Computed values

Crystal  Symmetry  System  Method  Result  measured
calcium hexaboride  #221  -  HSE06  bulk modulus 156 GPa  bulk modulus = 170 GPa (powder, synchrotron XRD in a diamond anvil cell at room temperature)
half-Heusler CdLiP  -  on the r2SCAN structure  HSE06  computed band gap 1.4 eV  band gap = 1.3 eV (half-Heusler)
berndtite (tin disulfide)  #164  -  HSE06  electronic permittivity 5.27  electronic permittivity = 7.6 (in the basal plane, infrared reflectivity)
rock-salt potassium bromide  -  -  vdW-DF3-opt2  formation energy -1.8 eV per atom  formation enthalpy = -393.9 kJ/mol (compiled standard enthalpy)
RbPb2Br5  I4/mcm  on the r2SCAN+rVV10 structure  G₀W₀@r2SCAN, plus r2SCAN's shift by spin-orbit coupling  computed least direct gap 4.26 eV  optical gap = 3.36 eV (tetragonal (NH4)Pb2Br5 type, powder, 300 K, diffuse reflectance UV-Vis)
cubic Laves phase LaAl2  Fd-3m  -  B3LYP  elastic constant C33 133 GPa; elastic constant C44 33.2 GPa; elastic constant C66 33.2 GPa  -
perovskite KNiF3  Pm-3m  -  vdW-DF2  computed least direct gap 1.80 eV  band gap = 6.2 eV (cubic perovskite, approximate value)
rock-salt samarium monosulfide  #225  4f electrons in the valence  revPBE  volume 25 Å³ per atom  volume = 23.15 Å³/atom (diffraction)
EuPd2Si2  #139  -  HSE06+D3  volume 17 Å³ per atom  -
hexagonal germanium dioxide  -  on the r2SCAN structure  RPA  cohesive energy 4.76 eV per atom  cohesive energy = 4.9094 eV per atom (hexagonal, 0 K)
niobium iron antimonide half-Heusler  -  -  revPBE+D3  longitudinal speed of sound 5.90 km/s; transverse speed of sound 3.23 km/s; Debye temperature 416 K  Debye temperature = 375 K (polycrystal, calorimetric, C/T vs T² fit below 11 K)
B3Cr5  #140  -  MACE-MPA-0 (a learned potential that was trained on PBE), at its own relaxed structure and not DFT's  formation energy -0.4 eV per atom  formation enthalpy = -248.9 kJ/mol (tetragonal, 298 K)